GaPt₆Pd₂ in #44 / PBEsol / formation energy -0.23 eV/atom
Al₃ScGa₂N₄P₂ in #8, +1% biaxial strain parallel to (001) / MACE-MPA-0 (machine-learned potential) / strain-induced change in total energy 1.497 meV atom⁻¹ / mean in-plane normal stress in the tension-positive convention 1.601 GPa
CeIrAl4Ge2 in P4/mmm / PET-OMat-S (machine-learned potential) / bulk modulus 92 GPa
Zn₂BeMgTe₄ in #156 / HSE06 / calculated direct band gap 2.591 eV / direction-averaged hole mass m_h (harmonic mean) 0.356 m_e
C₈H₁₂S₄ in #2, at p = 0.5 GPa / HSE06+D3 / atomic volume 10.8 Å³ per atom
Zn₂CdMgTe₄ in #119 / r²SCAN / formation energy -0.43 eV/atom
H₆InGaN₂F₆ in #8, +2% biaxial strain parallel to (001) / r²SCAN / longest center-to-vertex distance in the H coordination polyhedron 1.028 angstrom / (001) out-of-plane strain -1.692 %
Mg₂Cd₃S₃Te₂ in #119 / PBEsol (remark: doubtful) / direction-averaged hole mass m_h (harmonic mean) 0.606 m_e
NbCsCl₆ in #216 / PBEsol / isotropic Poisson ratio (VRH) 0.338 / longitudinal acoustic velocity (polycrystalline average) 1.767 km s⁻¹ / polycrystalline transverse sound velocity 0.875 km s⁻¹ / θ_D^el 90.59 K
Cs2KMoBr6 in Fm-3m / PBEsol+SOC / magnetization M 0.30 Bohr magnetons per atom
POCl₃ in #31, at p = 4.5 GPa / HSE06+D3 / atomic volume 21.6 Å³ per atom
NbK₃O₄ in #121 / LDA / electron effective mass m* 0.65 m_e
Al₂BP₂As in #119 / r²SCAN / θ_D^el 560.9 K
BaPbScTiO6 in F-43m / HSE06 / formation energy -2.58 eV/atom
PbCuAu₂Se₄ in #121 / PET-OMat-S (machine-learned potential) / atomic volume 26.7 Å³ per atom
Al₅BNP₃As₂ in #6, +1% biaxial strain parallel to (100) / PBEsol / strain-induced change in total energy 1.935 meV atom⁻¹ / mean in-plane normal stress in the tension-positive convention 1.777 GPa
Cu₄AgRh₃ in #8 / SevenNet-0 (machine-learned potential) / lowest zone-center optical phonon frequency (negative if imaginary) 42.04 cm^-1
In4AlN3P2 in Cm / PBEsol / atomic volume 17.6 Å³ per atom
BaZnBiSb in I4/mmm / HSE06 / formation energy -0.70 eV/atom
Ag₂Ba in #65 / r2SCAN+rVV10 / atomic volume 28.9 Å³ per atom [expt.: Ag2Ba (Imma): volume 28.16 Å³/atom (diffraction)]
Ca₂H₃Br in #164, +1.6% uniaxial deformation along [0001], cell otherwise fixed / PBEsol / calculated direct band gap 1.713 eV
PbSiOSe₂ in #19 / SevenNet-0 (machine-learned potential) / bulk modulus 25 GPa
InFe₇CN in #129 / PBEsol / formation energy -0.02 eV/atom
Cs₃Cl₂Br in #187 / PBEsol / lowest zone-center optical phonon frequency (negative if imaginary) 34.78 cm^-1 / ε_∞ (isotropic average) 2.584 / mean long-wavelength refractive index 1.607 / extraordinary minus ordinary refractive index 0.036
MoCr₄Hf₂Ta in #47 / PBEsol / atomic volume 14.8 Å³ per atom
Hg₃GeO₄ in #1, +1.5% biaxial strain parallel to (100) / r2SCAN+D3(BJ) / atomic volume 17.6 Å³ per atom
Cd2SeTe in P-4m2, +3% uniaxial strain along [100] / r²SCAN / c-axis length 6.184 angstrom / calculated density 5.556 g/cm³ / mean distance to the closest neighbouring atom 2.725 angstrom / shortest Te–X distance (X in the first shell) 2.817 angstrom / longest center-to-vertex distance in the Te coordination polyhedron 2.827 angstrom / average transverse strain -1.080 %
CH₂ClI in #33 / r2SCAN+D3(BJ) / atomic volume 19.8 Å³ per atom [expt.: volume 20.71 Å³/atom (180 K, diffraction)]
Mo₁₀W in #12 / HSE06 / formation energy 0.00 eV/atom
SnIrMnZr in #216, cell parameters taken from TiMnIrSn / LDA / maximum local spin moment 0.000 μB
Zn₂Hg₄S₃Te₃ in #156 / PET-MAD-S 1.6 (machine-learned potential) / atomic volume 28.3 Å³ per atom
Sc5Co4Sb in P4/mmm, spins ferromagnetic / LDA / magnetization M 0.02 Bohr magnetons per atom